DFT results

orthorhombic SiP [#58] by PET-MAD-S 1.6 (machine-learned potential) => volume 20.7 Å³/atom; vs experiment: SiP (Cmc21): volume = 20.64 Å³/atom (293 K, diffraction)
tetragonal Sc$_3$Au$_4$ [#139] by PBEsol => volume 18.8 Å³/atom
Ti2NbNi3Cu3Al3 [Imm2] by r2SCAN => volume 13.1 Å³/atom
orthorhombic VNbO$_4$ [#60] by PET-OMat-S (machine-learned potential) => volume 11.3 Å³/atom
ZrCo2Al [Fm-3m] by SevenNet-l3i5 (machine-learned potential) => volume 14.1 Å³/atom
orthorhombic La$_5$IrGa$_2$ [#55] by r2SCAN => volume 29.8 Å³/atom
cubic Ba$_3$MgO [#221] by HSE06 => volume 35.3 Å³/atom
BaSrGa6In2 [P4mm] by PBEsol => volume 23.4 Å³/atom
cubic ordered CoAl$_{1.5}$Ga$_{0.5}$ [#224] by PBEsol => volume 14.6 Å³/atom
cubic EuTl$_3$ [#221] by PBEsol => volume 26.9 Å³/atom; vs experiment: volume = 26.26 Å³/atom (diffraction)
PbMgSnSe3 [C2] by PBEsol (remark: doubtful: it relaxed to a cell whose proportions differ from the given one's by over 8%) => volume 25.2 Å³/atom
orthorhombic PbSbO$_2$I [#63] by PBE0 => volume 22.2 Å³/atom
PdNb2Se6 [C2/m] by r2SCAN+rVV10 => volume 22.2 Å³/atom
orthorhombic RuCo$_4$Al$_5$ [#65] by PET-OMat-S (machine-learned potential) => volume 12.0 Å³/atom
KBiS2 [P-3m1] by PBEsol => volume 26.8 Å³/atom; vs experiment: KBiS2 (R-3m): volume = 27.18 Å³/atom (293 K, diffraction)
monoclinic Pb$_{12}$S$_{10}$TeSe [#12] by PBEsol => volume 26.6 Å³/atom